Calculated properties

crystal  space group  system  theory  remark  result  measured
Be5Se2Te3  I-4m2, tetragonal  -  DFT (PBEsol)  -  single-crystal elastic constant C13 45.24 GPa; single-crystal elastic constant C33 107.6 GPa; single-crystal elastic constant C44 54.80 GPa; ν_VRH 0.227; aggregate compressional wave velocity VP 5.090 km s⁻¹; transverse acoustic velocity vT in polycrystalline form 3.025 km s⁻¹  -
MgSe4Tl2  R-3m, rhombohedral  -  DFT-LDA  -  bulk elastic modulus 42 GPa  -
rhombohedral KNbO3  R3m  -  MACE-MPA-0+D3(BJ) (machine-learned potential)  -  highest Gamma-point phonon wavenumber of the calculated cell 878.8 cm-1  -
HgLaMg2P3  P63/mmc, hexagonal  -  hybrid DFT (HSE06)  -  formation energy -0.86 eV atom⁻¹  -
C4MoTi6W  R3m, rhombohedral  -  DFT (PBEsol)  -  N(E) within ~0.4 eV of EF 0.758 states/eV per atom  -
cobaltic fluoride  R-3c, rhombohedral  -  DFT (PBEsol)  -  N(E) within ~0.4 eV of EF 0.879 states/eV per atom; spin polarization near EF -56.50 %; maximum local spin moment 1.708 μ_B  ordered moment = 4.4 μB (rhombohedral VF3 type, for Co, neutron diffraction)
Cl5Fr2NbSe  I4mm, tetragonal  +3% uniaxial deformation along [001]  DFT (r2SCAN)  -  cell parameter a 7.474 angstrom; lattice constant c 10.97 angstrom; density 4.309 g/cm³; avg. NN distance rNN 2.716 angstrom; d_min(Nb–first shell) 2.335 angstrom; longest Nb bond length in the first coordination shell 2.605 angstrom  -
27R-carborundum  R3m, rhombohedral  +3% strain along [1-100], no Poisson relaxation  non-SCC DFTB (tight binding)  -  strain-induced change in total energy 11.80 meV/atom; uniaxial tensile stress (negative in compression) 10.60 GPa  -
GaIn2P3Y6  C2/m, monoclinic  -  DFT (r2SCAN)  -  aggregate compressional wave velocity VP 4.818 km s⁻¹; transverse acoustic velocity vT in polycrystalline form 2.747 km s⁻¹; Debye temperature ΘD from the average sound velocity 308.1 K  -
InPO4  C2221  -  DFT (PBEsol)  -  bulk elastic modulus 8 GPa  InPO4 (Cmcm): bulk modulus = 97 GPa (powder, synchrotron XRD in a diamond anvil cell)
silver aluminium oxide  Pna21, orthorhombic  +3% uniaxial deformation along [001]  DFT (r2SCAN)  without LO-TO splitting  highest phonon wavenumber at q = 0 (without LO–TO splitting) 853 cm-1  unstrained AgAlO2 (3-layer polytype, R-3m): highest zone-centre phonon = 711 cm⁻¹ (powder, Raman)
CoIn2Ni  P4/mmm, tetragonal  -  DFT (PBEsol)  -  formation energy -0.01 eV atom⁻¹  -